Simulation summary

crystal & symmetry & system & measured & functional & remark & ω$_{max}$(Γ) [cm^-1] \\
\hline
tetragonal Hg1 Se4 Si1 Tl2 & No. 121 & +2.4% shear deformation between [110] and [001] & - & SevenNet-0 (machine-learned potential) & without LO-TO splitting & 350 \\
Sn2ZrSe6 & R-3 & -3.6% biaxial strain in the (0001) plane & - & optB88-vdW & without LO-TO splitting & 242 \\
rhombohedral F3 O4 P1 Sn3 & No. 146 & - & highest zone-centre phonon = 1058 cm⁻¹ (powder, FTIR absorption in KBr) & PBEsol & without LO-TO splitting & 1025 \\
Ti2SiGe3 & P3m1 & on the lattice of Sn2SiGe3 & - & r²SCAN & without LO-TO splitting & 337 \\
orthorhombic Mo1 Ni1 & No. 51 & lattice parameters set to MoIr values & - & PBEsol & without LO-TO splitting & 179 \\
tetragonal ordered AlP$_{0.2}$As$_{0.8}$ & No. 82 & - & - & r²SCAN & without LO-TO splitting & 410 \\
rhombohedral Al4 Pt2 Ru1 & No. 166 & - & - & HSE06 & without LO-TO splitting & 363 \\
A15 Ta$_3$Pt & - & - & - & EAM (force field) & without LO-TO splitting & 213 \\